First-principles data

fluorite-type cobalt disilicide, -1% axial strain in the [111] direction | PET-MAD-S 1.6 (machine-learned potential) (remark: without LO-TO splitting) | top zone-centre optical mode: 314 cm^-1
CoCO3 in R-3c | MACE-MPA-0 (machine-learned potential) | atomic volume: 9.8 Å³/atom; vs measured: volume 9.39 Å³/atom (diffraction)
AuCo₄In₃ in P6̄m2 | r²SCAN | density of electronic states g(E) within roughly 0.2 eV on either side of the Fermi level: 0.822 states/eV per atom | degree of spin polarisation around EF: -61.58 % | largest atomic spin magnetic moment: 2.112 Bohr magnetons
BaInAs in P3m1 | GGA-PBE (remark: without LO-TO splitting) | top zone-centre optical mode: 151 cm^-1
PbSrIr₂O₆ in P6̄m2 | SevenNet-l3i5 (machine-learned potential) | atomic volume: 14.0 Å³/atom
vacancy-ordered double perovskite cesium hexachlorostannate, +2% (001) biaxial strain, out-of-plane dimension fixed | PET-OMAD-S+D3(BJ) (machine-learned potential) | minimum optical phonon frequency ω_min at the Γ point (imaginary modes negative): 49.12 cm^-1
B11 ZrAg in P4/nmm | GGA-PBEsol | E_f: -0.15 eV atom⁻¹
TiTa in P4/mmm | GGA-PBEsol | atomic volume: 17.3 Å³/atom